compound	symmetry	case	experiment	functional	remark	result
SrCa$_{2}$LaNi	#123	under biaxial strain of -2.25% in the (100) plane	-	HSE06	-	D(E) averaged from about 0.2 eV below to about 0.2 eV above E$_{F}$ 0.541 states/eV per atom; strain energy 8.284 meV per atom; average of the two in-plane principal stresses (tension taken as positive) -1.648 GPa
damiaoite (PtIn$_{2}$)	-	(111) plane strained biaxially by +2.4%, remaining dimensions unchanged	-	r2SCAN	without LO-TO splitting	ω$_{max}$(Γ) 124 cm⁻¹
W$_{3}$Mn	#65	-	-	r2SCAN+rVV10	-	net spin moment 0.56 μ_B/atom
SrN$_{3}$I	#11	-	-	r2SCAN+D3(BJ)	-	volume 20.3 Å^3/atom
3R-WS2	R3m	+2.4% biaxial strain in the (0001) plane	unstrained WS2 (R3m): volume = 17.74 Å³/atom (diffraction)	r2SCAN+D3(BJ)	-	volume 18.6 Å^3/atom
Sr$_{5}$Ca$_{3}$N$_{4}$Se	#8	-	-	PET-OMat-S (machine-learned potential)	-	Hill shear modulus 17.49 GPa; polycrystalline Young's modulus (Hill) 45.84 GPa; ω$_{max}$(Γ) of the simulation cell 440.0 cm⁻¹; Poisson's ratio ν$_{H}$ in the Hill approximation 0.310; polycrystalline longitudinal sound velocity 4.307 km/s; aggregate shear-wave velocity V$_{S}$ 2.259 km/s
Rb2Ag2TiSe4	C222	-	-	MACE-MPA-0 (machine-learned potential)	-	Hill shear modulus 8.91 GPa; polycrystalline Young's modulus (Hill) 23.12 GPa; Poisson's ratio ν$_{H}$ in the Hill approximation 0.298; polycrystalline longitudinal sound velocity 2.616 km/s; aggregate shear-wave velocity V$_{S}$ 1.403 km/s; Debye characteristic temperature from elastic data 149.2 K
LaLuCo$_{2}$Si$_{2}$	#74	-	-	r2SCAN	-	volume 18.5 Å^3/atom